First-principles data

[HSE06@PBE] bismuth telluride chloride (#186): theoretical lowest direct band-gap energy E_dir = 1.704 eV; vs lab value: band gap 0.77 eV (an absorption edge that doping may raise slightly, at 5 K, by infrared transmission, on thin flakes)
[EAM (force field)] Al₃Ag (#221): K0 = 96 GPa
[DFT (PBE)] rutile (titania) (remark: doubtful: it includes the strain energy of another functional's geometry): ΔEf = -3.00 eV atom⁻¹; vs lab value: formation enthalpy -943.9 kJ/mol (298 K, CODATA review of thermochemical data)
[PET-OMat-S (machine-learned potential)] ZrTi2N3 (C2/m), (100) surface, 19.6 Å film: surface energy per unit area = 0.92 J m⁻²
[DFT (PBE)] bismuth indate (#62), (100) surface plane, 12.2 Å film: surface energy per unit area = 0.63 J m⁻²
[PET-MAD-S 1.6 (machine-learned potential)] strontium difluoride (#62): ΔEf = -4.24 eV atom⁻¹; vs lab value: SrF2 (Fm-3m): formation enthalpy -1215 kJ/mol (298 K)
[PET-OMAD-S (machine-learned potential)] ordered LiI₀.₂₅Cl₀.₇₅ (#221): ΔEf = -1.67 eV atom⁻¹
[HSE06 hybrid DFT] 1T-hafnium disulphide, two-dimensional (2D) nanosheet, 4 layers: E_vac − E_VBM = 6.86 eV